Computed values

[DFT-LDA] cubic BaGd intermetallic (Pm3̄m, #221) (remark: doubtful): near-Fermi-level density of states (DOS, window half-width ≈ 0.2 eV) = 3.346 states/eV per atom, spin polarization around the Fermi energy = -46.28 %
[LDA+U] 2H-AgNiO2 (P63/mmc): near-Fermi-level density of states (DOS, window half-width ≈ 0.2 eV) = 0.351 states/eV per atom, spin polarization around the Fermi energy = 99.98 %, largest local spin magnetic moment μ_spin = 1.156 μ_B; vs experiment: AgNiO2 (2H delafossite, charge-ordered tripled cell, P6322): ordered moment = 1.552 μB (for Ni, 4 K, neutron powder diffraction)
[GGA-PBE] tetragonal ZrSiSe₄ (P4̄m2, #115): near-Fermi-level density of states (DOS, window half-width ≈ 0.2 eV) = 0.177 states/eV per atom
[r2SCAN meta-GGA] rock-salt HfC (Fm-3m): near-Fermi-level density of states (DOS, window half-width ≈ 0.2 eV) = 0.118 states/eV per atom, shear modulus (VRH average) = 198.7 GPa, Hill-averaged Young's modulus = 472.6 GPa, elastic stiffness c11 = 536.4 GPa, elastic stiffness c12 = 111.9 GPa, elastic stiffness c44 = 190.1 GPa; vs experiment: shear modulus = 195 GPa (room-temperature experiment of Brown et al. 1966), Young's modulus = 428 GPa (nanoindentation), C11 = 500 GPa, C12 = 114 GPa (B1 NaCl, 298 K), C44 = 180 GPa (B1 NaCl, 298 K)
[GGA-PBEsol] orthorhombic Pd₂Au intermetallic (Cmcm, #63), at 4 GPa: near-Fermi-level density of states (DOS, window half-width ≈ 0.2 eV) = 1.228 states/eV per atom
[DFT-LDA] trigonal In₂GaTe₃ (indium gallium telluride) (P3̄m1, #164) (remark: doubtful): near-Fermi-level density of states (DOS, window half-width ≈ 0.2 eV) = 0.384 states/eV per atom
[LAK] hexagonal Ta₂CrN₃ (tantalum chromium nitride) (P6̄2m, #189): near-Fermi-level density of states (DOS, window half-width ≈ 0.2 eV) = 0.233 states/eV per atom, spin polarization around the Fermi energy = 54.70 %, largest local spin magnetic moment μ_spin = 2.209 μ_B
[r2SCAN meta-GGA] orthorhombic PtSi (Pnma): near-Fermi-level density of states (DOS, window half-width ≈ 0.2 eV) = 0.218 states/eV per atom
[GGA-PBE] perovskite Sc₃AlN, on the lattice of Sc3InN: near-Fermi-level density of states (DOS, window half-width ≈ 0.2 eV) = 0.462 states/eV per atom
[r2SCAN meta-GGA] beta-molybdenum monoboride, at 5 GPa: near-Fermi-level density of states (DOS, window half-width ≈ 0.2 eV) = 0.410 states/eV per atom, Fermi-surface average of vF = 6.208 10⁵ m/s, m.p. = 2867 K; vs experiment: MoB (β, orthorhombic, Cmcm) at ambient pressure: melting point = 2872 K (congruent)
[GGA-PBEsol] monoclinic CoNiCu intermetallic (C2, #5), -3% biaxial strain in the (010) plane: near-Fermi-level density of states (DOS, window half-width ≈ 0.2 eV) = 1.156 states/eV per atom, spin polarization around the Fermi energy = -72.35 %, largest local spin magnetic moment μ_spin = 1.592 μ_B, average of the two in-plane principal stresses (tension taken as positive) = -12.17 GPa
[GGA-PBEsol] trigonal MnFeCo intermetallic (P3m1, #156), +2.4% uniaxial strain along [11-20] (remark: doubtful): near-Fermi-level density of states (DOS, window half-width ≈ 0.2 eV) = 1.388 states/eV per atom, Fermi-surface average of vF = 2.884 10⁵ m/s, spin polarization around the Fermi energy = -5.95 %, largest local spin magnetic moment μ_spin = 0.844 μ_B, elastic strain energy = 7.469 meV/atom, stress along the uniaxial loading direction (positive for tension) = 9.445 GPa
[WC] tetragonal BaCaMn₂Bi₄ intermetallic (P4mm, #99), +2% biaxial strain in the (100) plane (remark: not the ground state; doubtful): near-Fermi-level density of states (DOS, window half-width ≈ 0.2 eV) = 0.680 states/eV per atom
[GGA-PBE] CaF2-type cobalt disilicide, at 10 GPa: near-Fermi-level density of states (DOS, window half-width ≈ 0.2 eV) = 0.333 states/eV per atom, Fermi-surface average of vF = 7.589 10⁵ m/s
[r²SCAN+D3(BJ)] trigonal WTiS₃Se (P3m1, #156) (remark: doubtful): near-Fermi-level density of states (DOS, window half-width ≈ 0.2 eV) = 0.221 states/eV per atom
[GGA-PBEsol] LaBiFe2O6 (R32): near-Fermi-level density of states (DOS, window half-width ≈ 0.2 eV) = 0.567 states/eV per atom, spin polarization around the Fermi energy = -61.81 %, largest local spin magnetic moment μ_spin = 2.379 μ_B